Task: estimate the HSE06 result for Ga2Al5P4Sb3 in R3m (+1.5% biaxial strain in the (11-20) plane).
Answer: volume 24.5 Å³/atom

Q: What does PBEsol give for CsMgN3O6 in R3, #146?
A: The static permittivity is 6.7.

Experimentally, SnO (P4/nmm) has a volume of 17.48 Å³/atom (diffraction).
Q: What does CHGNet 0.3.0 (machine-learned potential) give for SnO in P213, #198?
A: The volume is 18.9 Å³/atom.

Q: What does r2SCAN give for SnIn4Te7 in P-3m1, #164?
A: The density of states within about 0.4 eV of the Fermi level is 0.287 states/eV per atom.

Q: What does HSE06 give for ordered Sc0.75Al0.25N in R-3m, #166 ((0001)-plane biaxial strain: +2%, cell clamped out of plane)?
A: The calculated smallest direct gap is 2.735 eV.

Task: estimate the HSE06 result for BaPdSe in Cmcm, #63 (remark: doubtful).
Answer: calculated band gap 0.43 eV

Task: estimate the PBEsol result for Ca3NbN3 in Cmcm (remark: doubtful).
Answer: mean electronic relative permittivity 10.92 and long-wavelength refractive index (mean over directions) 3.304

Q: What does PBEsol give for Ni2As in P4/nmm, #129?
A: The resistivity times mean free path, ρλ (along c) is 8.801 10⁻¹⁶ Ω m².